First-principles data

WFe in Cmmm, -3.6% biaxial strain in the (001) plane / LDA / magnetic moment per atom: 0.00 μ_B/atom
Co4 Nb1 Ti1 in F-43m / LDA (remark: doubtful) / magnetic moment per atom: 0.00 μ_B/atom
Al1 Ba2 Mn1 O5 in Imma / r²SCAN / magnetic moment per atom: 0.44 μ_B/atom
Au6 Gd1 In6 in C2/m / PBE+U / magnetic moment per atom: 0.00 μ_B/atom
Cu1 In2 O6 Sn1 in P-6m2, at 10 GPa / LDA / magnetic moment per atom: 0.10 μ_B/atom
Ti2YScO6 in P3m1 / GGA-PBE / magnetic moment per atom: 0.20 μ_B/atom
potassium hexachloromolybdate(IV) in Fm-3m / LDA / magnetic moment per atom: 0.22 μ_B/atom
CoNiTi2O6 in R3, +3.6% uniaxial strain along [0001] / LDA (remark: not the ground state) / magnetic moment per atom: 0.50 μ_B/atom
Ir1 Mo3 O8 in R-3, biaxially strained by -0.8% in the (0001) plane / LDA / magnetic moment per atom: 0.26 μ_B/atom
FeCrSi2 in P21, +1.5% uniaxial strain along [100] / rSCAN / magnetic moment per atom: 0.45 μ_B/atom
Fe13 Sn3 in Pm-3m, at 10 GPa / GGA-PBE / magnetic moment per atom: 1.67 μ_B/atom
L21 MnFe2Al / GGA-PBEsol (remark: not the ground state) / magnetic moment per atom: 0.51 μ_B/atom; vs measured: saturation moment per atom 0.395 μB (L2_1)
Fe1 Ni6 Pt1 in Fm-3m / GGA-PBEsol / magnetic moment per atom: 0.86 μ_B/atom
manganese(II) sulfide in Cmc2_1, under uniaxial strain of -1.5% in the [100] direction / LDA / magnetic moment per atom: 0.00 μ_B/atom
body-centered cubic nickel, at 4.5 GPa / GGA-PBEsol (remark: doubtful) / magnetic moment per atom: 0.49 μ_B/atom; vs measured: Ni (bcc, Im-3m): saturation moment per atom 0.52 μB (film, grown on GaAs(100), thickness up to 3.5 nm)
Cd1 Mn3 Te4 in P-3m1, at 1.5 GPa / RPBE / magnetic moment per atom: 0.62 μ_B/atom
Mo2 Re1 S8 W1 in P3m1, biaxially strained by +1% in the (0001) plane / GGA-PBE / magnetic moment per atom: 0.04 μ_B/atom
CaMg4Mn in P-6m2 / GGA-PBE / magnetic moment per atom: 0.64 μ_B/atom
Co1 Fe1 Ge1 V1 in F-43m, under uniaxial strain of -1.5% in the [111] direction / LDA / magnetic moment per atom: 0.48 μ_B/atom; vs measured: unstrained Co1 Fe1 Ge1 V1 (alloy, Im-3m): saturation moment per atom 0.4481 μB (100 K, magnetization isotherm to 3 T)
Cd1 Eu1 P2 Zn1 in P3m1, biaxially strained by +1.5% in the (11-20) plane / PW91 / magnetic moment per atom: 1.40 μ_B/atom
Ni1 Pd1 in R-3m, biaxially strained by +0.75% in the (0001) plane / GGA-PBE / magnetic moment per atom: 0.54 μ_B/atom
Au1 Cu1 Fe2 P2 in P-4m2 / GGA-PBE / magnetic moment per atom: 0.56 μ_B/atom
Co1 In1 Ni1 in P3m1 / LAK / magnetic moment per atom: 0.69 μ_B/atom
manganese gallium nitride in P4/mmm / GGA-PBEsol (remark: not the ground state) / magnetic moment per atom: 0.00 μ_B/atom
Co1 Cu1 in P-3m1 / PW91 / magnetic moment per atom: 0.00 μ_B/atom
fcc Fe in Fm-3m / GGA-PBE (remark: not the ground state) / magnetic moment per atom: 1.12 μ_B/atom; vs measured: Fe (fcc, Fm-3m): saturation moment per atom 2.5 μB (film, metastable fcc, epitaxial, high-spin, lattice constant 3.65 A)
Ni2 O6 Sb1 V1 in R3 / r²SCAN / magnetic moment per atom: 0.20 μ_B/atom
Cr1 N2 Ta1 in R-3m, same cell size and shape as CrMoN2 / r²SCAN / magnetic moment per atom: 0.62 μ_B/atom
half-Heusler IrMnSb, biaxially strained by +0.75% in the (111) plane / GGA-PBEsol / magnetic moment per atom: 1.01 μ_B/atom; vs measured: unstrained IrMnSb (C1_b half-Heusler, F-43m): saturation moment per atom 1.27 μB
Ti2Zn3Sb4 in P-43m, at 1 GPa / GGA-PBEsol / magnetic moment per atom: 0.21 μ_B/atom
Eu3 Ge4 Pd4 in I-43m / PBE+U / magnetic moment per atom: 1.96 μ_B/atom
Al3 Ir2 Mn3 in P-6m2 / r²SCAN / magnetic moment per atom: 1.50 μ_B/atom